Rh2Cu3 [R-3m], +0.5% biaxial strain in the (0001) plane by HSE06 hybrid DFT -> density of states within about 0.2 eV of the Fermi level 0.584 states/eV per atom, energy relative to the unstrained cell 0.669 meV/atom, mean in-plane stress, positive in tension 1.676 GPa
In2MgSeS3 [No. 1], under uniaxial strain of +3.6% in the [100] direction, other dimensions fixed by SevenNet-0 (machine-learned potential) -> energy relative to the unstrained cell 4.095 meV/atom, uniaxial stress, positive in tension 1.316 GPa
Be3HgS3Se [No. 160], +2% strain applied along the [11-20] axis by HSE06 hybrid DFT -> calculated band gap 2.3 eV
Cd3Mg3Se2Te4 [No. 156] by RS-DDH -> calculated band gap 2.0 eV
AlHf2 [No. 194] by PET-MAD-S 1.6 (machine-learned potential) -> lowest optical phonon at the zone centre (negative if imaginary) 88.18 cm⁻¹
GaCuY2 [No. 225] by DFT-LDA -> elastic constant C44 43.96 GPa, Poisson's ratio (Hill average) 0.306, longitudinal speed of sound in a polycrystal 4.530 km/s, transverse speed of sound in a polycrystal 2.395 km/s, elastic Debye temperature 291.2 K
TaZn6Al [P4/mmm] by MACE-MPA-0 (machine-learned potential) -> energy of formation 0.0 eV per atom
ordered CuGaSe0.5S1.5 [No. 5] by DFT (PBEsol) -> volume 19 Å³ per atom
ordered Hg0.25Cd0.75S0.25Te0.75 [No. 156] by Stillinger-Weber (force field) -> elastic constant C44 19.20 GPa, Poisson's ratio (Hill average) 0.302, longitudinal speed of sound in a polycrystal 3.450 km/s, transverse speed of sound in a polycrystal 1.839 km/s, elastic Debye temperature 193.8 K
Zn2MgO3 [No. 71] by HSE06 hybrid DFT -> calculated band gap 3.5 eV [expt.: Zn2MgO3 (alloy, P63mc): band gap = 3.99 eV (film, optical transmission)]
Mn3Nb2Si [No. 166] by r2SCAN meta-GGA -> density of states within about 0.2 eV of the Fermi level 0.799 states/eV per atom, spin polarisation near the Fermi level -2.18 %, largest spin moment on one atom 1.946 μB
GaCo2Ge [No. 225], biaxial ε_∥ = +4.5%, (001) plane by HSE06 hybrid DFT -> net moment 0.5 μB per atom
K2AlF5 [P4/mmm] by sX-LDA -> calculated band gap 9.2 eV
TeBr3 [No. 8], at a pressure of 2 GPa by DFT-LDA -> calculated smallest direct gap 1.977 eV
CdZnMg4O6 [No. 12] by N12 -> mean electronic relative permittivity 3.724, long-wavelength refractive index (mean over directions) 1.930
B3 MgTe, +1.2% strain applied along the [110] axis by r2SCAN meta-GGA -> volume 34 Å³ per atom [expt.: unstrained MgTe (P63mc): volume = 32.42 Å³/atom (diffraction)]
TiRuAu2 [P4/mmm] by DFT (PBEsol) -> resistivity times mean free path, ρλ (in the basal plane) 53.45 10⁻¹⁶ Ω m², resistivity times mean free path, ρλ (along c) 30.99 10⁻¹⁶ Ω m²
ordered In2Si0.5Ge0.5STe2 [No. 38], at a pressure of 1.5 GPa by DFT-LDA -> density of states within about 0.4 eV of the Fermi level 0.391 states/eV per atom
Al5As2Sb3 [I-4m2] by PET-OMAD-S+D3(BJ) (machine-learned potential) -> lowest optical phonon at the zone centre (negative if imaginary) 52.54 cm⁻¹, mean lattice thermal conductivity at 300 K 24.70 W/(m K), lattice thermal conductivity across the c axis at 300 K 27.84 W/(m K), mean lattice thermal conductivity at 300 K with a single isotope of each element 25.01 W/(m K)
Al2Ru5Nb2Ti [No. 123] by MACE-MPA-0 (machine-learned potential) -> volume 15 Å³ per atom
GaRhIrTi [No. 119] by DFT (PBEsol) -> elastic constant C13 185.0 GPa, elastic constant C33 345.0 GPa, elastic constant C44 114.7 GPa, Drude plasma energy (mean over directions) 4.867 eV, Drude plasma energy (in the basal plane) 1.977 eV, Drude plasma energy (along c) 7.952 eV
HgCu2GeTe2SSe [No. 8], +2.4% strain applied along the [001] axis by r2SCAN meta-GGA -> lowest optical phonon at the zone centre (negative if imaginary) 26.13 cm⁻¹
Y4SbP2Se [No. 10], with the lattice vectors of Y4AsP2Se by AM05 -> density of states within about 0.2 eV of the Fermi level 0.240 states/eV per atom
CCl2F2 [No. 43] by HSE06+D3(BJ) -> calculated smallest direct gap 7.447 eV